First-principles data

NiNa₂O₂ (Immm), +1% uniaxial strain along [100] | PET-MAD-S 1.6 (machine-learned potential) (remark: without LO-TO splitting) | top zone-centre optical mode: 618 cm-1
SnO₂ (P4₂/nmc) | LAK (remark: without LO-TO splitting) | top zone-centre optical mode: 741 cm-1; vs lab value: SnO2 (rutile, P42/mnm): highest zone-centre phonon = 782 cm⁻¹ (single crystal, B2g, Raman active)
ZrTe2 (P-3m1) | vdW-DF2 (remark: without LO-TO splitting) | top zone-centre optical mode: 184 cm-1
Ga₃InSe₄ (P3m1) | PBE+D3(BJ) (remark: without LO-TO splitting) | top zone-centre optical mode: 297 cm-1
TiWO5 (I4mm) | CHGNet 0.3.0 (machine-learned potential) (remark: without LO-TO splitting) | top zone-centre optical mode: 1005 cm-1
Ni₂Pt₃MnPd₂ (Cmmm) | PET-OMat-S (machine-learned potential) (remark: without LO-TO splitting) | top zone-centre optical mode: 224 cm-1
In2MnFeO6 (P-6m2) | CHGNet 0.3.0 (machine-learned potential) (remark: without LO-TO splitting) | top zone-centre optical mode: 521 cm-1
Na₃AsS₄ (P4̄3m), on the lattice of Na3TaS4 | DFT (PBEsol) (remark: without LO-TO splitting) | top zone-centre optical mode: 412 cm-1
In₂PAs (P4̄m2) | PBE+D3 (remark: without LO-TO splitting) | top zone-centre optical mode: 294 cm-1
trigonal Te (P3₁21), +0.75% biaxial strain in the (10-10) plane | DFT (PBEsol) (remark: without LO-TO splitting) | top zone-centre optical mode: 133 cm-1; vs lab value: unstrained Te (P3221): highest zone-centre phonon = 141 cm⁻¹ (Raman at room temperature)
AuHO₂, 2D slab | r²SCAN+D3(BJ) (remark: without LO-TO splitting) | top zone-centre optical mode: 1932 cm-1
rhombohedral GaLaO₃ (R3̄c), +2.4% biaxial strain in the (0001) plane | DFT (PBE) (remark: without LO-TO splitting) | top zone-centre optical mode: 612 cm-1
orthorhombic tridymite (SiO₂) (C222₁), +1% biaxial strain in the (001) plane | BKS (force field) (remark: without LO-TO splitting) | top zone-centre optical mode: 1268 cm-1; vs lab value: unstrained SiO2 (rutile (stishovite), P42/mnm): highest zone-centre phonon = 967 cm⁻¹ (Raman scattering)
WSTe (P6̄m2), +2.4% biaxial strain in the (0001) plane | PBE+D3(BJ) (remark: without LO-TO splitting) | top zone-centre optical mode: 388 cm-1
wurtzite InSb | DFT (PBE) (remark: without LO-TO splitting) | top zone-centre optical mode: 166 cm-1; vs lab value: InSb (F-43m): highest zone-centre phonon = 184.8 cm⁻¹
TiO₂ (Fd3̄m), -2.4% biaxial strain in the (001) plane | DFT (PBEsol) (remark: without LO-TO splitting) | top zone-centre optical mode: 1005 cm-1; vs lab value: unstrained TiO2 (rutile, P42/mnm): highest zone-centre phonon = 826 cm⁻¹ (single crystal, B2g mode)
marcasite-type RuTe₂, +2.4% uniaxial strain along [100] | PET-MAD-S 1.6 (machine-learned potential) (remark: without LO-TO splitting) | top zone-centre optical mode: 219 cm-1; vs lab value: unstrained RuTe2 (Pa-3): highest zone-centre phonon = 247 cm⁻¹ (single crystal, 80 K, far-infrared reflectance peak)
Cs2CuInI6 (Fm-3m), at 2 GPa | MACE-MPA-0+D3(BJ) (machine-learned potential) (remark: without LO-TO splitting) | top zone-centre optical mode: 146 cm-1
Al₃PAs₂ (P3m1) | RPBE (remark: without LO-TO splitting) | top zone-centre optical mode: 413 cm-1
SrSnSe3 (P63/mmc) | PBE+D3(BJ) (remark: without LO-TO splitting) | top zone-centre optical mode: 201 cm-1
GeAsSe, 2D slab, +3% biaxial strain in its plane | PET-MAD-S 1.6+D3(BJ) (machine-learned potential) (remark: without LO-TO splitting) | top zone-centre optical mode: 303 cm-1
chalcopyrite AlAgSe₂, +1.5% biaxial strain in the (110) plane | DFT (PBE) (remark: without LO-TO splitting) | top zone-centre optical mode: 337 cm-1
Ga₂Th (P6/mmm), -1.5% biaxial strain in the (0001) plane | r2SCAN meta-GGA (remark: without LO-TO splitting) | top zone-centre optical mode: 283 cm-1
AlLiCl₄, 2D slab, on the lattice of LiGaCl4 | SevenNet-l3i5 (machine-learned potential) (remark: without LO-TO splitting) | top zone-centre optical mode: 455 cm-1
PbSiGe2 (P-4m2) | DFT-LDA (remark: without LO-TO splitting) | top zone-centre optical mode: 366 cm-1
InCuTe₂ (I4̄2d) | PET-OMat-S (machine-learned potential) (remark: without LO-TO splitting) | top zone-centre optical mode: 162 cm-1
K2Na3Br5 (I4/mmm) | PET-MAD-S 1.6 (machine-learned potential) (remark: without LO-TO splitting) | top zone-centre optical mode: 198 cm-1
AgBaTeF (P4/nmm) | DFT (PBEsol) (remark: without LO-TO splitting) | top zone-centre optical mode: 238 cm-1
AlB2-type TiB₂ | DFT (PBEsol) (remark: without LO-TO splitting) | top zone-centre optical mode: 902 cm-1
PdAg4Cd2In (R-3m) | MACE-MPA-0 (machine-learned potential) (remark: without LO-TO splitting) | top zone-centre optical mode: 134 cm-1
GeHfO₄ (P312) | DFT (PBEsol) (remark: without LO-TO splitting) | top zone-centre optical mode: 1035 cm-1
FeMgF₄ (Cmmm), -1.5% uniaxial strain along [001] | PET-OMat-S (machine-learned potential) (remark: without LO-TO splitting) | top zone-centre optical mode: 484 cm-1